First-principles data

The (11-20) surface of HfSiC2 (space group P3m1) (8.3 Å film) was studied in DFT (PBEsol), where its mean nearest-neighbour (NN) spacing equals 1.939 Å, its slab thickness between the outermost nuclei equals 7.092 Å and its minimum atomic pair distance r_min equals 1.784 Å.

tetragonal rutile SnO2 (001) (film thickness 9.6 Å) was studied in MACE-MPA-0 (machine-learned potential), where its γ_surf equals 1.77 J/m².

Within DFT-LDA, W substituting for Ta (site 1 of 2) in YScTa2O8 (space group P2) (1 in 4) (remark: doubtful: it includes the strain energy of another functional's geometry) is found to have a substitutional energy of 3.56 eV.

Mg3ZnSe4 (space group Cmmm) was studied in PET-OMAD-S (machine-learned potential), where its volume per atom equals 19.8 Å³/atom.

A neutral N vacancy (site 3 of 4) in Ti3AlN4 (space group P3m1) (32-atom cell, from the pure elements) was studied in DFT (PBEsol), where its energy of formation equals 4.23 eV.

Si6Ge3CSn2 (space group Cm) was studied in rev-vdW-DF2, where its volume per atom equals 21.7 Å³/atom.

The Ga(Si) defect (next to 4 Si) in ordered Ge0.25Si0.75 (space group R3m) (+1% (0001) biaxial strain ({111} of the parent cubic lattice), 8.33% Ga-doped) was studied in DFT (PBEsol), where its theoretical energy gap between occupied and unoccupied states equals 0.000 eV.

Within DFT (PBE), CdCO3 (space group Pnma) is found to have a volume per atom of 12.4 Å³/atom. Measurements on CdCO3 (R-3c) find a volume of 11.39 Å³/atom (diffraction).

Within HSE06@PBE, InGa2PAs2 (100) (space group Imm2) (film thickness 4.0 Å) is found to have an EA of 3.47 eV.

Within DFT (PBEsol), the (001) surface of RuAl (space group P213) (9.5 Å film) (remark: doubtful: it includes the strain energy of another functional's geometry) is found to have a γ_surf of 2.48 J/m².

ordered SnS0.5Se0.5 (space group R-3m) was studied in HSE06 hybrid DFT (remark: doubtful: the k-points may have missed a band edge, or a crossing of bands), where its theoretical band gap equals 0.30 eV.

Within PET-OMat-S (machine-learned potential), the v(Te)^{×} defect (site 2 of 2) in ordered ZnSe0.25Te0.75 (space group Amm2) (vs. pure elements, 32 atoms/cell) is found to have an energy of formation of 2.84 eV.